| Compound | Symmetry | System | Theory | Result | experimental value |
|---|---|---|---|---|---|
| BaDy2NiS5 | I4/mcm, #140 | - | DFT-PBE | a 7.609 Å; cell parameter along the c axis 13.48 Å | - |
| Al2GaInO6 | Cm, #8 | -3% uniaxial strain along [100] | DFT-PBEsol | a 11.97 Å; unit cell dimension b 3.093 Å; cell parameter along the c axis 5.925 Å; ρ 5.202 g/cc; ⟨dNN⟩ 1.849 Å; min. In–1NN distance 2.094 Å | - |
| MoS3SeW | - | 2D slab | DFT-PBEsol | a 3.177 Å; unit cell dimension b 5.494 Å; ⟨dNN⟩ 2.412 Å; separation of the outermost nuclei along the surface normal 3.279 Å | - |
| CMoNZr | P3m1, #156 | - | DFT-r2SCAN | a 3.099 Å; cell parameter along the c axis 5.630 Å; ρ 7.559 g/cc; ⟨dNN⟩ 2.230 Å; min. C–1NN distance 2.179 Å; distance from C to its farthest first-shell neighbor 2.372 Å | - |
| BiGaO4 | P3121, #152 | - | DFT-PBE | a 5.300 Å; cell parameter along the c axis 12.54 Å; ρ 5.598 g/cc; ⟨dNN⟩ 1.892 Å; min. Bi–1NN distance 2.026 Å; distance from Bi to its farthest first-shell neighbor 2.039 Å | - |
| CN3V4 | Pm-3m, #221 | - | DFT-r2SCAN | a 4.115 Å; ρ 6.142 g/cc; ⟨dNN⟩ 2.058 Å; min. V–1NN distance 2.058 Å; distance from V to its farthest first-shell neighbor 2.058 Å | - |
| AlAs2Ga2P | Imm2, #44 | -1% biaxial strain in the (001) plane | DFT-PBE | a 3.965 Å; unit cell dimension b 11.89 Å; cell parameter along the c axis 5.708 Å; ρ 4.284 g/cc; ⟨dNN⟩ 2.414 Å; min. P–1NN distance 2.385 Å | - |
| ordered WS1.25Se0.75 | P3m1, #156 | -2% biaxial strain in the (0001) plane | PBE+D3(BJ) | a 3.134 Å; cell parameter along the c axis 24.92 Å; ρ 8.871 g/cc; ⟨dNN⟩ 2.429 Å; min. Se–1NN distance 2.517 Å; distance from Se to its farthest first-shell neighbor 2.518 Å | - |
| vacancy-ordered double perovskite Cl6Rb2Zr | Fm-3m, #225 | - | DFT-PBE | a 10.47 Å; ρ 2.751 g/cc; ⟨dNN⟩ 2.753 Å | a = 10.18 Å (K2PtCl6 type), density = 2.94 g/cm³ (298 K) |
| MoO9Re2 | P4/mmm, #123 | +4.5% biaxial strain in the (110) plane | DFT (LDA) | a 3.776 Å; cell parameter along the c axis 11.78 Å; ρ 6.073 g/cc; ⟨dNN⟩ 1.898 Å; min. Mo–1NN distance 1.888 Å; distance from Mo to its farthest first-shell neighbor 2.019 Å | - |
| ReRu9 | P-6m2, #187 | - | DFT (LDA) | a 2.684 Å; cell parameter along the c axis 21.17 Å; ρ 13.78 g/cc; ⟨dNN⟩ 2.619 Å | - |
| TiVO4 | P-421m | +1% uniaxial strain along [110] | DFT-PBEsol | a 4.580 Å; cell parameter along the c axis 5.750 Å; ρ 4.482 g/cc; ⟨dNN⟩ 1.884 Å; min. Ti–1NN distance 1.887 Å; distance from Ti to its farthest first-shell neighbor 2.037 Å | - |
| ordered Hg0.25Zn0.75S | Pm, #6 | at 3 GPa | DFT-PBEsol | a 6.299 Å; unit cell dimension b 3.800 Å; cell parameter along the c axis 6.647 Å; ρ 5.479 g/cc; ⟨dNN⟩ 2.314 Å; min. Zn–1NN distance 2.266 Å | - |
| AgLiSb2F12 | R-3m | at 7.5 GPa | DFT-PBEsol | a 5.301 Å; cell parameter along the c axis 29.45 Å; ρ 4.075 g/cc; ⟨dNN⟩ 1.901 Å; min. F–1NN distance 1.865 Å; distance from F to its farthest first-shell neighbor 1.892 Å | - |
| AlGa2InO6 | R3, #146 | -0.5% biaxial strain in the (0001) plane | DFT-PBE | a 5.118 Å; cell parameter along the c axis 13.70 Å; ρ 6.048 g/cc; ⟨dNN⟩ 1.948 Å; min. O–1NN distance 1.908 Å; distance from O to its farthest first-shell neighbor 2.288 Å | - |
| tetragonal AgNbO3 | - | +2% biaxial strain in the (001) plane | DFT-PBEsol | a 5.605 Å; cell parameter along the c axis 3.916 Å; ρ 6.716 g/cc; ⟨dNN⟩ 2.096 Å; min. O–1NN distance 1.958 Å; distance from O to its farthest first-shell neighbor 2.018 Å | unstrained AgNbO3 (phase not stated): density = 6.8 g/cm³ (theoretical (X-ray) density); unstrained AgNbO3 (tetragonal P4/mbm): a = 5.582, c = 3.959 Å (733 K) |
| W3S4Se2 | - | sheet, -1.5% uniaxial strain along a shortest lattice vector | DFT-PBEsol | a 3.140 Å; unit cell dimension b 16.59 Å; ⟨dNN⟩ 2.420 Å; separation of the outermost nuclei along the surface normal 3.317 Å; min. W–1NN distance 2.391 Å; distance from W to its farthest first-shell neighbor 2.530 Å | - |
| O9Pb3SnTi2 | P4mm, #99 | +0.75% biaxial strain in the (001) plane | DFT-PBEsol | a 3.972 Å; cell parameter along the c axis 12.24 Å; ρ 8.426 g/cc; ⟨dNN⟩ 2.058 Å; min. Sn–1NN distance 1.996 Å; distance from Sn to its farthest first-shell neighbor 2.026 Å | - |
| O2SnZn | Pm, #6 | at 1 GPa | rev-vdW-DF2 | a 4.455 Å; unit cell dimension b 3.307 Å; cell parameter along the c axis 5.252 Å; ρ 5.076 g/cc; ⟨dNN⟩ 1.957 Å; min. O–1NN distance 1.910 Å | - |
| Au2AsPO8 | C2 | +0.5% biaxial strain in the (001) plane | DFT-PBE | a 7.918 Å; unit cell dimension b 6.289 Å; cell parameter along the c axis 7.798 Å; ρ 5.426 g/cc; ⟨dNN⟩ 1.706 Å; min. As–1NN distance 1.732 Å | - |
| CsSrCl3 | Cmcm | +1.5% biaxial strain in the (100) plane | DFT-PBEsol | a 4.262 Å; unit cell dimension b 14.47 Å; cell parameter along the c axis 10.94 Å; ρ 3.218 g/cc; ⟨dNN⟩ 2.988 Å; min. Cl–1NN distance 2.867 Å | - |
| Hf4WSi5 | R-3m | at 9 GPa | DFT-r2SCAN | a 3.656 Å; cell parameter along the c axis 44.72 Å; ρ 9.991 g/cc; ⟨dNN⟩ 2.570 Å; min. Hf–1NN distance 2.613 Å; distance from Hf to its farthest first-shell neighbor 2.619 Å | - |
| C3Fe15Ga2Tm2 | R-3m, #166 | - | DFT-PBE | a 8.616 Å; cell parameter along the c axis 12.56 Å | - |
| LuScSi2O7 | C2 | +2.4% biaxial strain in the (100) plane | DFT-PBEsol | a 6.508 Å; unit cell dimension b 8.837 Å; cell parameter along the c axis 4.813 Å; ρ 4.781 g/cc; ⟨dNN⟩ 1.735 Å; min. Sc–1NN distance 2.113 Å | - |
| SZn | P3m1, #156 | - | DFT-PBEsol | a 3.782 Å; cell parameter along the c axis 43.29 Å; ρ 4.224 g/cc; ⟨dNN⟩ 2.317 Å; shortest Zn–X distance (X any atom) 2.314 Å | SZn (phase not stated): density = 4100 kg/m³ (Ag-activated scintillator) |
| ordered CdS0.6Se0.4 | R3m, #160 | -1% biaxial strain in the (0001) plane | DFT-r2SCAN | a 4.184 Å; cell parameter along the c axis 52.30 Å; ρ 5.128 g/cc; ⟨dNN⟩ 2.558 Å; min. Cd–1NN distance 2.537 Å; distance from Cd to its farthest first-shell neighbor 2.649 Å | - |
| BiPZn3 | Pmm2, #25 | +1.6% biaxial strain in the (001) plane | DFT-PBEsol | a 3.958 Å; unit cell dimension b 4.264 Å; cell parameter along the c axis 6.451 Å; ρ 6.650 g/cc; ⟨dNN⟩ 2.518 Å; min. P–1NN distance 2.420 Å | - |
| Sb2SrZn2 | P-3m1, #164 | - | DFT-PBEsol | a 4.481 Å; cell parameter along the c axis 7.609 Å; ρ 5.797 g/cc; ⟨dNN⟩ 2.810 Å; min. Sr–1NN distance 3.304 Å; distance from Sr to its farthest first-shell neighbor 3.304 Å | a = 4.503, c = 7.721 Å (polycrystal) |
| GeHfRh | P-62m, #189 | -3% biaxial strain in the (0001) plane | DFT-r2SCAN | a 6.372 Å; cell parameter along the c axis 4.038 Å; ρ 12.42 g/cc; ⟨dNN⟩ 2.561 Å; min. Rh–1NN distance 2.448 Å; distance from Rh to its farthest first-shell neighbor 3.129 Å | unstrained GeHfRh (P-62m): a = 6.591, c = 3.882 Å (X-ray powder diffraction) |
| tetragonal K2SnCl6 | P4/mnc | +3.6% biaxial strain in the (001) plane | DFT-PBE | a 7.461 Å; cell parameter along the c axis 10.21 Å; ρ 2.393 g/cc; ⟨dNN⟩ 2.660 Å; min. Sn–1NN distance 2.463 Å; distance from Sn to its farthest first-shell neighbor 2.485 Å | unstrained K2SnCl6 (P4/mnc): a = 7.058, c = 9.978 Å (diffraction); unstrained K2SnCl6 (cubic, Fm-3m): density = 2.71 g/cm³ |
| NbW | Cmmm, #65 | - | DFT-PBEsol | a 3.205 Å; unit cell dimension b 4.516 Å; cell parameter along the c axis 4.541 Å; ρ 13.98 g/cc; ⟨dNN⟩ 2.769 Å; shortest W–X distance (X any atom) 2.769 Å | - |
| CGeHfSn | R3m, #160 | at 3 GPa | DFT-PBEsol | a 3.629 Å; cell parameter along the c axis 20.89 Å; ρ 7.984 g/cc; ⟨dNN⟩ 2.277 Å; min. Hf–1NN distance 2.172 Å; distance from Hf to its farthest first-shell neighbor 2.172 Å | - |